First-principles data

## LiHS (lithium hydrogen sulfide) in Ama2, applied [001]–[010] shear of +4.5%
PW91 results
calculated Eg (direct): 3.397 eV

## Sc2TaBiO8 in I-4
vdW-DF2 results
calculated Eg (direct): 1.776 eV

## MgZn3O4 in Amm2, +2.25% uniaxial strain along [001], other dimensions held
HSE06@PBE results
calculated Eg (direct): 2.909 eV
observed: MgZn3O4 (alloy, P63mc): band gap 3.83 eV (film, optical absorption)

## KLaSn2O6 in P4/mmm, biaxial ε∥ = +1.6%, (001) plane
mBJ results
calculated Eg (direct): 3.072 eV

## ZrO2 in P42/nmc, +1.5% biaxial strain in the (110) plane
LDA results
calculated Eg (direct): 3.957 eV
observed: ZrO2 (tetragonal, P42/nmc): smallest direct gap 5.87 eV (film, nanostructure, 5 nm layers in Al2O3 nanolaminate, Al2O3 absorption subtracted, optical transmission and reflection)

## ordered W0.5Mo0.5S1.5Te0.5 in P3m1, biaxial ε∥ = -3%, (0001) plane
LDA results
calculated Eg (direct): 0.971 eV

## TaNbO5 in P2/m
PBE results
calculated Eg (direct): 1.885 eV

## Cs2RbAsBr6 in Fm-3m
r2SCAN results
calculated Eg (direct): 3.178 eV

## ZnSn3O4 in I4mm, +1% uniaxial strain along [001]
PBE+D3(BJ) results
remark: doubtful: the k-points may have missed a band edge, or a crossing of bands
calculated Eg (direct): 1.929 eV

## ordered Mg0.5Hg0.5Se in P3m1
HSE06@PBE results
calculated Eg (direct): 1.112 eV

## Cs2SiCl2F4 in I4/mmm, biaxial ε∥ = -1%, (110) plane
PBEsol results
calculated Eg (direct): 5.428 eV

## Si2GeO6 in C222, +1% strain applied along the [100] axis
PBE0@PBE results
calculated Eg (direct): 7.404 eV